Q: What does MS0 give for Ba3Ga2Al3 [P6_3/mmc]?
A: The near-Fermi-level density of states (DOS, window half-width ≈ 0.4 eV) is 0.404 states/eV per atom.

Task: estimate the PBEsol result for a Ru-for-Fe substitution in Mn2Fe2PtNi11 [P2/m] (1 of 4 replaced).
Answer: lattice parameter a 5.024 Å, b 3.544 Å, unit-cell edge length c 10.05 Å, mean dopant-site bond length (CN = 12) 2.532 Å and volume change per atom 0.886 %

Q: What does optB88-vdW give for BaAgSbSe3 (010) [P2_1/m] (10.6-Å-thick slab)?
A: The computed electronic band gap is 0.94 eV.

Task: estimate the HSE06 result for ZrGaAl2 [P4/mmm].
Answer: near-Fermi-level density of states (DOS, window half-width ≈ 0.4 eV) 0.357 states/eV per atom

Task: estimate the PBEsol result for NiAs-type NbS (10-10) (8.5-Å-thick slab).
Answer: vacuum work function 4.30 eV

Task: estimate the WC result for the (100) surface of BaIrRhSi2 [I-4m2] (8.2 Å film).
Answer: near-Fermi-level density of states (DOS, window half-width ≈ 0.2 eV) 0.477 states/eV per atom

Task: estimate the TM result for Cd2CuP2O8 (001) [P-1] (6.5-Å-thick slab).
Answer: net magnetization 0.08 Bohr magnetons per atom

Q: What does PET-OMAD-S (machine-learned potential) give for a neutral As-on-Te antisite (site 1 of 2) in TlAsTe2 [R3m] (28-atom cell, from the pure elements)?
A: The ΔEf is 0.47 eV.

Q: What does HISS give for a 2D slab of Cu2SnCl6 [R3] (1 layer thick)?
A: The conduction-band effective mass is 0.75 m_e.

Q: What does r²SCAN give for an Ag-for-In substitution in Mg6PtIn2 [P31m] (1 of 12 replaced)?
A: The near-Fermi-level density of states (DOS, window half-width ≈ 0.4 eV) is 0.329 states/eV per atom.

Task: estimate the r²SCAN result for a neutral F vacancy in CsClF2 [C2/m] (32-atom cell).
Answer: average outward breathing displacement of the defect's nearest neighbours -0.471 Å and maximum host-atom displacement 0.599 Å

Task: estimate the PBEsol result for NaMg2InSe4 (100) [I-42m] (6.2-Å-thick slab).
Answer: E_vac − E_CBM 3.95 eV

Task: estimate the SCAN+rVV10 result for GaO [Immm] (remark: doubtful: it includes the strain energy of another functional's geometry).
Answer: formation energy from the elements -1.72 eV atom⁻¹

Q: What does PBEsol give for a neutral interstitial Li atom in ordered Si0.5Ge0.5 [P-1] (32-atom simulation cell)?
A: The maximum host-atom displacement is 0.097 Å.

Task: estimate the HSE06 result for a neutral I vacancy (site 1 of 2) in KBa2TlI6 [R3] (30-atom cell).
Answer: computed max. energy gap near EF 3.027 eV, computed highest occupied to lowest unoccupied eigenvalue gap 0.976 eV, total magnetic moment per cell 1 Bohr magnetons and highest spin moment of any atom 0.231 Bohr magnetons

In experiments on undoped Cs2TeI6 (Fm-3m), the optical gap is 1.52 eV (optical).
Q: What does r²SCAN give for a neutral interstitial H atom in vacancy-ordered double perovskite Cs2TeI6 (36-atom simulation cell)?
A: The computed max. energy gap near EF is 0.798 eV and the computed highest occupied to lowest unoccupied eigenvalue gap is 0.000 eV.